Computed values

Q: What does GGA-PBEsol give for MnFeCo3Ni3 (P-4m2) (-3% biaxial strain in the (001) plane)?
A: The total magnetic moment per atom is 1.4 μB per atom.

Q: What does HSE06@PBE give for tetragonal ordered CsPbCl1.5Br1.5 (P-4m2, #115) (under biaxial strain of +2% in the (001) plane)?
A: The computed energy gap is 2.3 eV.
Experiment gives unstrained CsPbCl1.5Br1.5 (alloy, Pnma) a band gap of 2.72 eV.

Task: estimate the GGA-PBEsol result for trigonal ScLaAl2O6 (P-3m1, #164).
Answer: harmonic average of the effective mass of holes over crystal directions 1.666 m_e

Task: estimate the PBE+D3(BJ) result for PdBr2 (C2/c) (+2.4% shear strain between [001] and [010]).
Answer: mean NN distance 2.453 Å, minimum distance from Pd to its nearest neighbors 2.452 Å and maximum first-shell Pd–neighbour separation r_max 2.456 Å

Q: What does MACE-MPA-0 (machine-learned potential) give for Sr2TiIrS6 (I4/m) (remark: without LO-TO splitting)?
A: The highest optical phonon frequency at Γ is 387 1/cm.

Q: What does rigid-ion Morse (force field) give for rhombohedral BaTiO3 (R3m) (-2.4% biaxial strain in the (0001) plane) (remark: doubtful)?
A: The min. optical phonon freq. at Γ (imag. as negative) is 188.6 1/cm.

Task: estimate the GW (G0W0 from LDA) result for WMoS3Se (P3m1) (remark: doubtful).
Answer: computed energy gap 1.1 eV

Task: estimate the GGA-PBEsol result for tetragonal ordered PbTi0.5Hf0.5O3 (P4/mmm, #123).
Answer: ρ 9.410 g cm⁻³, mean NN distance 2.137 Å, lattice parameter a 4.035 Å, unit cell dimension c 7.985 Å and average nearest-neighbor distance at the 6-coordinate Hf site 2.038 Å

Q: What does DFT-LDA give for cubic niobium carbide?
A: The lattice parameter a is 4.416 Å, the ρ is 8.094 g cm⁻³ and the mean NN distance is 2.208 Å.
Experimentally, it has a = 4.477 Å (rock salt) and a density of 7.78 g/cm³ (B1 (rock salt)).

Q: What does GFN1-xTB (tight binding) give for tetragonal ZrSi5N8 (I-4, #82)?
A: The G_H is 59.39 GPa, the E_Hill is 161.7 GPa, the C11 is 249.5 GPa, the C12 is 183.8 GPa and the C13 is 160.9 GPa.

Q: What does GGA-PBE give for Al3P2As (P3m1) (-0.5% uniaxial strain along [0001])?
A: The elastic strain energy is 0.241 meV atom⁻¹ and the axial stress under uniaxial loading (tensile positive) is -0.691 GPa.

Q: What does rev-vdW-DF2 give for ZnSnO2 (P4mm) (at 2 GPa)?
A: The computed lowest direct band-gap energy E_dir is 1.649 eV.

Q: What does GGA-PBEsol give for ceria (CeO2) (under biaxial strain of +2% in the (111) plane) (remark: doubtful)?
A: The harmonic average of the effective mass of holes over crystal directions is 1.390 m_e.

Q: What does WC give for monoclinic ordered ZrSi0.5Ge0.5 (C2/m, #12)?
A: The computed energy gap is 0.0 eV.

Task: estimate the MEAM (force field) result for monoclinic Fe3Co2Ni (P2/m, #10) (under biaxial strain of +1% in the (100) plane).
Answer: volume per atom 12 Å³ per atom

Q: What does GGA-PBE give for hexagonal CsLiS (P63/mmc, #194)?
A: The formation enthalpy is -1.1 eV per atom.

Q: What does r2SCAN+rVV10 give for hexagonal TiPBr (P-6m2, #187) (under biaxial strain of -0.75% in the (0001) plane)?
A: The volume per atom is 23 Å³ per atom.

Task: estimate the GW (G0W0 from PBEsol) result for tetragonal LiInO2 (lithium indium oxide) (P4/nmm, #129) ((001) biaxial strain, ε_∥ = +1.5%, ε_⊥ = 0).
Answer: computed lowest direct band-gap energy E_dir 2.610 eV

Q: What does GGA-PBEsol give for orthorhombic PtCuAl4 (Cmmm, #65) (P = 3 GPa)?
A: The volume per atom is 16 Å³ per atom.

Task: estimate the MACE-MPA-0 (machine-learned potential) result for trigonal ordered Mg0.375Cd0.25Zn0.375O (P3m1, #156) (-3% uniaxial strain parallel to [1-100]).
Answer: volume per atom 13 Å³ per atom

Q: What does DFT-LDA give for HfZr2S6 (P-3m1) (-3% biaxial strain in the (0001) plane)?
A: The elastic strain energy is 27.69 meV atom⁻¹ and the ⟨σ_∥⟩ (tension positive) is -7.401 GPa.

Task: estimate the AM05 result for tetragonal SrNi2Ge2 (I4/mmm, #139).
Answer: volume per atom 17 Å³ per atom

Q: What does r2SCAN meta-GGA give for orthorhombic CrMoN2 (Pmm2, #25)?
A: The density of electronic states g(E) within roughly 0.2 eV on either side of the Fermi level is 0.607 states/eV per atom and the mean Fermi velocity ⟨v_F⟩ is 3.595 10⁵ m/s.

Task: estimate the r2SCAN+SOC result for HgTe (F-43m).
Answer: volume per atom 35 Å³ per atom
When HgTe (F-43m) is measured, the volume is 33.85 Å³/atom (diffraction).

Q: What does rigid-ion Morse (force field) give for Al2SiO5 (Pnnm)?
A: The volume per atom is 11 Å³ per atom.
As measured, it has a volume of 10.70 Å³/atom (298 K, diffraction).

Q: What does DFT-LDA give for PbZnSSe (P3m1)?
A: The electron band mass is 0.56 m_e.

Q: What does GGA-PBEsol give for trigonal InGaNAs (P3m1, #156) (under biaxial strain of +0.5% in the (11-20) plane)?
A: The computed energy gap is 0.0 eV.

Q: What does rev-vdW-DF2 give for TaWCr2P4 (Amm2) (at 3 GPa)?
A: The volume per atom is 14 Å³ per atom.

Q: What does GGA-PBEsol give for TiPt3Si4 (Pm) (-0.75% biaxial strain in the (001) plane)?
A: The computed energy gap is 0.0 eV.

Q: What does GGA-PBE give for monoclinic hafnium oxide (P21/c, #14)?
A: The static k value is 19.
As measured, it has a static permittivity of 17 (monoclinic).

Task: estimate the PET-MAD-S 1.6 (machine-learned potential) result for rhombohedral CuAl (R-3m, #166).
Answer: formation enthalpy -0.1 eV per atom
Experimentally, CuAl (C2/m) has a formation enthalpy of -9.8 kcal/mol (298 K).

Q: What does PBE+D3(BJ) give for orthorhombic ScB5N6 (Amm2, #38)?
A: The computed energy gap is 1.0 eV.